Simulation summary

## Al2InN3 (P3m1), (10-10) plane strained biaxially by +1.5%
DFT-r2SCAN results
remark: without LO-TO splitting
top zone-centre optical mode: 821 cm-1

## SnMgO2 (I4mm)
DFT (LDA) results
remark: without LO-TO splitting
top zone-centre optical mode: 592 cm-1

## Zr2Lu3Sc (P-62m)
DFT-PBEsol results
remark: without LO-TO splitting
top zone-centre optical mode: 173 cm-1

## Na2CsAs (Fm-3m)
PET-OMat-S (machine-learned potential) results
remark: without LO-TO splitting
top zone-centre optical mode: 133 cm-1

## ZnLa2BaSe5 (I4/mcm)
DFT-PBEsol results
remark: without LO-TO splitting
top zone-centre optical mode: 261 cm-1

## In3Zr (I4/mmm)
DFT-r2SCAN results
remark: without LO-TO splitting
top zone-centre optical mode: 185 cm-1

## Al2GaScN4 (P-42m), (001) plane strained biaxially by +1.5%
DFT-r2SCAN results
remark: without LO-TO splitting
top zone-centre optical mode: 709 cm-1

## CdAg2GeSe3Te (Cm)
DFT-r2SCAN results
remark: without LO-TO splitting
top zone-centre optical mode: 260 cm-1

## YGaCO (R-3m), -4.5% uniaxial strain along [1-100]
DFT-r2SCAN results
remark: without LO-TO splitting
top zone-centre optical mode: 667 cm-1

## Zn3Mg2S4Se (Imm2)
DFT-PBEsol results
remark: without LO-TO splitting
top zone-centre optical mode: 404 cm-1

## InNaS2 (R3m)
DFT-PBEsol results
remark: without LO-TO splitting
top zone-centre optical mode: 285 cm-1
experiment: InNaS2 (rhombohedral layered, R-3m): highest zone-centre phonon = 293 cm⁻¹ (film, 300 K, Raman)

## SnHfO4 (P-42_1m)
DFT-PBEsol results
remark: without LO-TO splitting
top zone-centre optical mode: 762 cm-1